formula; symmetry; method; calculated band gap [eV]; experiment
F8LiN2NaW2; P-4; r2SCAN; 2.8; -
AlBO4Sn; Pnma; HSE06; 3.5; band gap = 3.73 eV (powder, UV/Vis diffuse reflectance)
BaPRb; P63/mmc; r²SCAN+rVV10; 1.0; -
Cu2HgSe4Si; I-42m; HSE06; 0.9; -